Calculated properties

At the DFT-PBE level, rhombohedral Rh4PAs in No. 166 shows a calculated E_g of 0.00 eV. According to DFT-HSE06, TlGaSSe in P-6m2 has a calculated E_g of 0.82 eV. According to DFT (LDA), fluorite-type ZrH2 has a calculated E_g of 0.00 eV. At the B3LYP level, rocksalt AlN (+2% [111] uniaxial strain, lateral dimensions fixed) shows a calculated E_g of 6.03 eV. In the lab, unstrained AlN (wurtzite, P63mc) shows a band gap of 6.1 eV (0 K). According to DFT-PBE, TiWN in P3m1 (on the lattice of TiWC) has a calculated E_g of 0.00 eV. According to LAK, trigonal AuIn2 in No. 164 has a calculated E_g of 0.00 eV. Experimentally, AuIn2 (Fm-3m) has a band gap of 0 eV (a metal, no gap). At the DFT (LDA) level, monoclinic RuO4 in No. 15 shows a calculated E_g of 2.30 eV. According to r2SCAN+rVV10, CuPt-type InGaAs2 (remark: doubtful: the gap is so narrow that the bands may be crossed or inverted) has a calculated E_g of 0.11 eV. Measurements on Ga0.5In0.5As (alloy) find a band gap of 0.8 eV (polycrystal, 100 K, direct, n = 5e16 to 2.5e18 cm-3, photoconductivity). At the DFT-HSE06 level, rhombohedral Zn2AsBr in No. 160 shows a calculated E_g of 0.29 eV. According to GW (G₀W₀@PBE), orthorhombic BaTiO3 ((001)-plane biaxial strain: +2%) has a calculated E_g of 3.65 eV. Experiment gives unstrained BaTiO3 (tetragonal, P4mm) a band gap of 3.3 eV. According to revPBE+D3(BJ), wurtzite InSb in No. 186 ((11-20)-plane biaxial strain: +0.5%) has a calculated E_g of 0.00 eV. Measurements on unstrained InSb (zincblende, F-43m) find a band gap of 0.18 eV (298 K). At the DFT-PBE level, R-Nb2O5 in No. 12 (+1.5% [010] uniaxial strain, lateral dimensions fixed) shows a calculated E_g of 2.10 eV. Experimentally, unstrained Nb2O5 (phase not stated) has a band gap of 3.4 eV (approximate). According to DFT-PBE, monoclinic TaW3Ag in No. 8 (at p = 5 GPa) has a calculated E_g of 0.00 eV. At the GW (G₀W₀@PBEsol) level, TiO2 (anatase) shows a calculated E_g of 3.61 eV. Experiment gives it a band gap of 3.2 eV (anatase, bulk value). According to PBE0, orthorhombic ScCuOTe in No. 25 (remark: doubtful: the step to a band edge, which was taken from another method's bands, may not hold here) has a calculated E_g of 1.03 eV. At the vdW-DF2 level, tetragonal WMoO6 in No. 123 (at p = 5 GPa) shows a calculated E_g of 0.00 eV.